Crystal; Symmetry; Case; Theory; Remark; Result; measured
Sn2S3Se; Cm; neutral Se vacancy (V_{Se}) (site 2 of 2), 24-site supercell, all Δμ = 0 relative to the elemental phases; r²SCAN+D3(BJ); -; E_form 1.8 eV; -
LiScO2; P41212; (001) facet, 4.9 Å thick layer; rSCAN; doubtful: it includes the strain energy of another functional's geometry; surface formation energy 1.4 J m-2; -
wurtzite GaP; P63mc; substitutional Ge impurity at the P site (Ge_{P}), 1 out of 18; hybrid DFT (HSE06); doubtful; total spin magnetic moment of the cell 1 μ_B; -
ZrTiAs2Br2; P2/m; free-standing 2D crystal, layer count 1; optB86b-vdW; -; vacuum work function 5.0 eV; -
SiGe3O8; C2; -; MACE-MPA-0 (machine-learned potential); -; bulk modulus B_0 18 GPa; -
kotoite (Mg3B2O6); -; substitutional Ca impurity at the Mg site (Ca_{Mg}) (site 2 of 2), 1 out of 12; DFT (PBEsol); -; "cell length a 4.545 Å; lattice parameter b 5.460 Å; cell parameter along the c axis 8.390 Å; average distance from the impurity site to the 6 nearest atoms 2.267 Å; atomic volume change ΔΩ/Ω_0 2.055 %"; -
cubic BSb; -; -; r²SCAN+D3(BJ); -; cell volume per atom 18 Å^3/atom; -
trigonal LiNbO3; -; -; DFT (PBE); -; cell volume per atom 11 Å^3/atom; volume 10.62 Å³/atom (diffraction)